First-principles data

GeSn6C (space group Pm, no. 6); MACE-MPA-0 (machine-learned potential) (remark: without LO-TO splitting); highest optical phonon frequency at Γ: 463 cm⁻¹
19H-silicon carbide (space group P3m1, no. 156); DFT-PBE; cell volume per atom: 10 Å3/atom; vs experiment: volume 10.34 Å³/atom (diffraction)